According to PBEsol, Sr2AsNbO6 (space group P4/mmm) has a volume per atom of 13.4 Å3/atom. At the PET-MAD-S 1.6 (machine-learned potential) level, ZrPd4AuZn2 (space group R-3m) shows a volume per atom of 15.8 Å3/atom. According to PBEsol, pyrochlore bismuth tin oxide (+3% biaxial strain in the (001) plane) has a volume per atom of 14.1 Å3/atom. At the PET-MAD-S 1.6 (machine-learned potential) level, TiPt₃Si₄ (space group Pm) shows a volume per atom of 15.2 Å3/atom. At the MACE-MPA-0 (machine-learned potential) level, FeCo5Pd2 (space group P3m1) shows a volume per atom of 12.4 Å3/atom. At the PET-OMat-S (machine-learned potential) level, Cs₂SnClI₅ (space group I4mm) (at 4 GPa) shows a volume per atom of 36.6 Å3/atom. At the PET-OMat-S (machine-learned potential) level, ZrCo₃Si₄ (space group Pmm2) shows a volume per atom of 13.0 Å3/atom. According to SevenNet-l3i5 (machine-learned potential), WRh₃ (space group P6₃/mmc) (+2% biaxial strain in the (0001) plane) has a volume per atom of 14.8 Å3/atom. Experiment gives unstrained WRh3 (P63/mmc) a volume of 14.00 Å³/atom (diffraction).